First-principles data

Crystal & Space group & System & Functional & Remark & Result & experiment \\
\hline
C2 Si1 Th1 & Cmce, no. 64 & - & r2SCAN & - & ρ_calc 8.31 g/cm^3; E_coh 6.67 eV per atom & - \\
C1 Ca1 Mn1 & P4/mmm, no. 123 & - & r2SCAN & - & ρ_calc 3.37 g/cm^3; energy relative to competing phases 237 meV per atom; E_coh 4.23 eV per atom; density of states at the Fermi level 0.37 per eV per atom & - \\
Pt5 Si1 Ti1 & I4/mmm, no. 139 & - & r2SCAN & - & total magnetic moment per atom 0.00 μ_B/atom & - \\
Co1 Ge1 Mn1 Ni1 & P21/m, no. 11 & - & r2SCAN & - & ρ_calc 8.44 g/cm^3; energy relative to competing phases 49 meV per atom; E_coh 4.38 eV per atom; density of states at the Fermi level 0.49 per eV per atom & - \\
Sc5HfTaN8 & Immm & (013) surface & r2SCAN & - & surface formation energy 2.10 J/m^2 & - \\
Os2 P2 Th1 & P4/nmm, no. 129 & - & r2SCAN & another defect is cheaper & minimum anti-site pair energy 5.84 eV & - \\
K1 Nb1 Te2 & Cm, no. 8 & - & r2SCAN+rVV10 & - & shear modulus μ 25 GPa; Young's modulus E 63 GPa & - \\
tetragonal platinous sulfide & - & - & r2SCAN+rVV10 & - & ΔHf -0.52 eV per atom & formation enthalpy -81.6 kJ/mol (cooperite) \\
Al15 Ir1 O40 Ti8 & P1, no. 1 & gap: HSE06, wavelength: 589, thickness: 500 & r2SCAN with independent particles and HSE06's gap & - & difference in optical absorption threshold between polarizations 0.16 eV; abs. coeff. (589 nm) 0.00 per μm; photovoltaic efficiency limit for an absorber thickness of 500 nm 4.4 %; high-frequency dielectric constant ε∞ in the independent-particle approximation 3.89; Abbe no. 18.3 & - \\
RbHTe2O6F2 & P1 & (001) surface & r2SCAN+rVV10 & - & surface formation energy 0.33 J/m^2 & - \\
Ge1 S1 Se1 & P21/c, no. 14 & - & r2SCAN+rVV10 & - & bulk modulus B0 16 GPa & - \\
Y2CoP & P63/mmc & - & r2SCAN & - & ρ_calc 4.95 g/cm^3; E_coh 4.92 eV per atom; density of states at the Fermi level 0.619 per eV per atom & - \\
Ga1 La3 S7 Zn1 & P63, no. 173 & - & r2SCAN+rVV10 & - & shear modulus μ 31 GPa; Young's modulus E 80 GPa & - \\
Au3 Cu1 Ti4 & Pmmn, no. 59 & - & r2SCAN & - & bulk modulus B0 144 GPa & - \\
Ni7 Pd1 Si8(-111) slab & P-1, no. 2 & non-spin-polarized & r2SCAN & - & surface formation energy 1.65 J/m^2 & - \\
Hf1 Mg2 O6 V2 & Pnma, no. 62 & - & r2SCAN+U & - & highest magnetic moment on any atom 2.12 μB; saturation magnetization 0.00 T; energetic preference for ferromagnetism over the lowest-lying alternative ordering -177 meV per magnetic atom & - \\
La5 O12 Y3 & P1, no. 1 & - & HSE06 & - & total magnetic moment per atom 0.00 μ_B/atom & - \\
Cl4 Ga2 Zn1(20-1) slab & P21/c, no. 14 & - & r2SCAN+rVV10 & perhaps lowered by a distortion & surface formation energy 0.18 J/m^2 & - \\
Cu1 I6 Ru2 & Cm, no. 8 & - & r2SCAN & - & volume per atom 29.8 Å^3/atom & - \\
Pd1 Ti6 Zn1 & F4132, no. 210 & - & r2SCAN+rVV10 & the magnetic order is undecided & highest magnetic moment on any atom 0.27 μB; saturation magnetization 0.00 T; absolute spin polarisation at the Fermi level 0.00 %; energetic preference for ferromagnetism over the lowest-lying alternative ordering -2 meV per magnetic atom & - \\
Ba1 Ge1 Li2 S4 & I-42m, no. 121 & - & QSGW with the vertex & - & bandgap Eg (QSGW + vertex) 4.26 eV; minimum direct band gap from QSGW with vertex corrections 4.26 eV & band gap 3.66 eV (powder), band gap 3.66 eV (tetragonal) \\
wurtz-kesterite Cu2ZnGeO4(101) slab & - & - & r2SCAN & may be polar & surface formation energy 0.72 J/m^2 & - \\
Al2 Cu1 H1 O4(0001) slab & R-3m, no. 166 & - & r2SCAN+U & - & ionisation energy 4.31 eV & - \\
B1 Be1 Ir2 Sr1 & Fdd2, no. 43 & - & PBEsol & - & calculated energy gap 0.00 eV & - \\
Pd3Al4Ge & R3m & - & r2SCAN & - & shear modulus μ 49 GPa; Young's modulus E 130 GPa & - \\
Fr1 Lu1 O2 & R-3m, no. 166 & - & r2SCAN+rVV10 & - & ρ_calc 9.82 g/cm^3; energy relative to competing phases 43 meV per atom & - \\
BaSrBiTaO6 & Pc & - & HSE06 & - & calculated Eg^dir 3.88 eV; calculated electronic band gap Eg with SOC included 3.07 eV & - \\
Ba1 Bi24 Pd7 Rh1 & R3, no. 146 & - & r2SCAN+rVV10 & - & calculated energy gap 0.00 eV & - \\
C10 Ge6 Zr15 & P-3m1, no. 164 & - & r2SCAN & - & total magnetic moment per atom 0.00 μ_B/atom & - \\
Ge1 O6 V2 & C2/m, no. 12 & - & r2SCAN+U & - & ρ_calc 4.93 g/cm^3 & - \\
Y1 Zn2 & Imma, no. 74 & - & r2SCAN & - & mean energy for a set of vacant lattice sites 1.76 eV & - \\
tellurium (Te) & Pnnm, no. 58 & - & r2SCAN+rVV10 & - & ρ_calc 5.73 g/cm^3; energy relative to competing phases 70 meV per atom; E_coh 2.44 eV per atom & Te (P3121): cohesive energy 193 kJ/mol (atomisation enthalpy at 298 K); Te (amorphous): density 6 g/cm³ (293 K) \\